Calculated properties

Co4GeSi3 (space group P21), under +6.75% shear between [100] and [010] by GFN1-xTB (tight binding) => energy difference ΔE with respect to the unstrained lattice 10.80 meV/atom, τ 4.375 GPa
CrN (space group I4/mmm) by SCAN => largest single-site spin moment (m_max) 2.552 μ_B; vs expt.: CrN (phase not stated): ordered moment = 2.36 μB (for Cr, 4.2 K, low-temperature distorted phase, neutron diffraction)
HfTiO4 (space group I-4m2), biaxial ε_∥ = -1.2%, (001) plane by DFT-PBEsol => hole effective mass (harmonic mean over directions) 2.801 m_e, energy difference ΔE with respect to the unstrained lattice 3.339 meV/atom, mean biaxial stress (tension positive) -3.393 GPa
FeCoB2 (space group P21/m), +3% uniaxial strain parallel to [100] by DFT (LDA) => near-Fermi-level density of states (DOS, window half-width ≈ 0.2 eV) 0.626 states/eV per atom, spin polarization P close to the Fermi level -68.24 %, largest single-site spin moment (m_max) 1.222 μ_B
Sr4In2PN (space group Amm2), -2% uniaxial strain along [100] by DFT-PBE => maximum first-shell P–neighbour separation r_max 3.042 Å, ⟨ε_⊥⟩ 0.692 %
Cd6S3SeTe2 (space group P3m1) by DFT-PBEsol => formation energy -0.5 eV/atom
rock-salt KF, biaxial ε_∥ = +0.8%, (001) plane by PBEsol+D3(BJ) => lowest zone-centre optic mode frequency (negative when imaginary) 200.3 1/cm
LaTaP2Br2 (space group R-3m) by DFT (r2SCAN) => near-Fermi-level density of states (DOS, window half-width ≈ 0.2 eV) 0.189 states/eV per atom
Mg2PCl (space group P-6m2) by PBE+D4 => formation energy -1.0 eV/atom
WO3 (space group Pbcm) by PET-MAD-S 1.6 (machine-learned potential) => V/N 14 Å3/atom; vs expt.: WO3 (P21/c): volume = 13.24 Å³/atom (diffraction)
Ti2MnOs (space group Fm-3m), at 3 GPa by DFT-PBE => lattice constant a 6.063 Å, ρ 10.16 g/cc, nearest-neighbor distance averaged over all atoms 2.625 Å, smallest first-neighbour distance of manganese 2.625 Å, maximum first-shell Mn–neighbour separation r_max 2.625 Å, relative change in volume ΔV/V_0 -1.400 %
Cd2SSe (space group Pmn21) by DFT (r2SCAN) => lowest zone-centre optic mode frequency (negative when imaginary) 35.41 1/cm
Re2SSe3 (space group P3m1) by PBE+D3(BJ) => ρ 9.649 g/cc, nearest-neighbor distance averaged over all atoms 2.484 Å, lattice constant a 3.169 Å, lattice parameter c 12.69 Å, mean distance between the rhenium site and the 6 closest atoms 2.504 Å
MnCoNi6 (space group P4/mmm) by DFT-PBE => formation energy -0.1 eV/atom
GaInAlN3 (space group Imm2) by PET-OMat-S (machine-learned potential) => formation energy -0.2 eV/atom
zinc-blende AlAs (space group F-43m), +1.2% uniaxial strain along [001] by GW (G0W0 from PBE) => computed VBM–CBM gap 2.0 eV; vs expt.: unstrained AlAs (F-43m): band gap = 2.2 eV (0 K)
GaAlCO (space group P3m1) by LAK => near-Fermi-level density of states (DOS, window half-width ≈ 0.2 eV) 0.043 states/eV per atom
Pt2AgZn (space group Pmmm), biaxial ε_∥ = +1%, (100) plane by optB88-vdW => near-Fermi-level density of states (DOS, window half-width ≈ 0.2 eV) 0.351 states/eV per atom, Fermi velocity averaged over the Fermi surface 7.713 10⁵ m/s, energy difference ΔE with respect to the unstrained lattice 2.082 meV/atom, mean biaxial stress (tension positive) 1.913 GPa
Y2Al3BN6 (space group P3m1) by DFT-PBE => ρ 3.974 g/cc, nearest-neighbor distance averaged over all atoms 1.869 Å, lattice constant a 3.278 Å, lattice parameter c 15.87 Å, mean distance between the yttrium site and the 4 closest atoms 2.174 Å
C7Sn (space group P3m1) by DFT-PBEsol => ρ 5.391 g/cc, nearest-neighbor distance averaged over all atoms 1.635 Å, lattice constant a 2.611 Å, lattice parameter c 10.58 Å, mean distance between the carbon site and the 4 closest atoms 1.702 Å
Zn4SSe2Te (space group I-4), +0.75% uniaxial strain parallel to [100] by DFT-PBE => V/N 24 Å3/atom
Sn2GeSe6 (space group P-31m) by r2SCAN+D3(BJ) (remark: without LO-TO splitting) => maximum zone-center phonon frequency (no LO-TO splitting) 267 1/cm
LiNiP2O7 (space group C2), biaxial ε_∥ = +1.6%, (100) plane by HSEsol => net spin moment 0.1 μ_B/atom
Mo4S3Te5 (space group Cm), -1.5% uniaxial strain parallel to [100] by r2SCAN+rVV10 => energy difference ΔE with respect to the unstrained lattice 0.884 meV/atom, uniaxial tensile stress (negative in compression) -0.723 GPa